Simulation summary

PBEsol run on hexagonal trisodium bismuthide(0001) (space group P6_3/mmc), film 9.6 angstroms in thickness finished: ionization potential (IP) = 2.9 eV
PBEsol run on BN, sheet finished: ionization potential (IP) = 5.9 eV
LDA run on rhombohedral Cd5SeTe4(010) (space group R3m), film 9.1 angstroms in thickness finished: ionization potential (IP) = 5.5 eV
r2SCAN run on monoclinic MgZnO2(010) (space group C2/m), film 7.5 angstroms in thickness finished: ionization potential (IP) = 4.9 eV
LDA run on orthorhombic SnGeS2 (space group Pmc2_1), freestanding sheet, 2-layer stack (remark: doubtful) finished: ionization potential (IP) = 4.4 eV
LDA run on rhombohedral CdHgAsI(11-20) (space group R3m), film 6.7 angstroms in thickness finished: ionization potential (IP) = 5.5 eV
RPBE run on 3R-moly disulfide (space group R3m), freestanding sheet, 5-layer stack (remark: doubtful) finished: ionization potential (IP) = 4.9 eV; vs experiment: MoS2 (2H monolayer, P63/mmc): ionisation energy = 6.02 eV (monolayer, UPS)
PBE+D3(BJ) run on tetragonal In5P3As2(100) (space group I-4m2), film 8.4 angstroms in thickness finished: ionization potential (IP) = 5.1 eV
vdW-DF-cx run on rhombohedral Al2PAs(11-20) (space group R3m), film 11.8 angstroms in thickness finished: ionization potential (IP) = 5.4 eV
PBE run on monoclinic GeSiO4(001) (space group P2_1/c), film 9.4 angstroms in thickness finished: ionization potential (IP) = 7.1 eV
PBEsol run on cubic tripotassium antimonide(110), film 11.9 angstroms in thickness finished: ionization potential (IP) = 2.7 eV; vs experiment: K3Sb (phase not stated): ionisation energy = 2.6 eV (film, effective photoemission threshold of photocathode)
PBE run on Mo2SeS3, freestanding sheet (remark: doubtful) finished: ionization potential (IP) = 5.5 eV